Computed values

We ran PET-MAD-S 1.6 (machine-learned potential) on Pt6GeGa2 (space group P-6) and found that its mean atomic volume is 15.4 A^3/atom.

We ran DFT-PBE on Rb3NaH4 (space group Pm-3m) and found that its mean atomic volume is 24.6 A^3/atom.

We ran DFT-PBE on MnCoO3 (space group R-3) (remark: not the ground state) and found that its mean atomic volume is 9.8 A^3/atom.

Experimentally, CoF3 (R-3c) has a volume of 12.09 Å³/atom (diffraction). We ran PET-OMat-S (machine-learned potential) on cobalt trifluoride (space group R-3c) (remark: not the ground state) and found that its mean atomic volume is 12.5 A^3/atom.

When WSiC2 (space group R3m) is calculated with DFT-PBE, the mean atomic volume is 11.8 A^3/atom.

We ran MACE-MPA-0 (machine-learned potential) on Sr2ZrTiO6 (space group P4mm) and found that its mean atomic volume is 13.8 A^3/atom.

We ran DFT-PBEsol on GeSi7 (space group R3) and found that its mean atomic volume is 18.3 A^3/atom.

We ran PET-OMAD-S (machine-learned potential) on AsSbSeTe2 (space group Imm2) and found that its mean atomic volume is 26.9 A^3/atom.

When Au (Fm-3m) is measured, the volume is 16.96 Å³/atom (diffraction). When Au (space group Fm-3m) is calculated with DFT-PBEsol, the mean atomic volume is 17.0 A^3/atom.

We ran GFN1-xTB (tight binding) on SnSiGe2 (space group P3m1) and found that its mean atomic volume is 25.3 A^3/atom.

Measurements on ZnS (P63mc) find a volume of 19.81 Å³/atom (diffraction). We ran DFT-PBE on 2H-zinc sulfide and found that its mean atomic volume is 20.2 A^3/atom.

When WS2 (R3m) is measured, the volume is 17.74 Å³/atom (diffraction). When 3R-tungsten disulfide is calculated with DFT (LDA), the mean atomic volume is 17.1 A^3/atom.

When SnSiO4 (space group Cmmm) is calculated with RPBE, the mean atomic volume is 10.6 A^3/atom.

Experimentally, FeBr2 (P-3m1) has a volume of 25.63 Å³/atom (293 K, diffraction). When CdI2-type iron(II) bromide is calculated with r²SCAN+rVV10, the mean atomic volume is 24.6 A^3/atom.

When Ba2ScCAs (space group P-6m2) is calculated with DFT-PBE, the mean atomic volume is 30.4 A^3/atom.

Measurements on AlSb (F-43m) find a volume of 28.86 Å³/atom (diffraction). When B3 aluminum antimonide is calculated with DFT-r2SCAN, the mean atomic volume is 29.4 A^3/atom.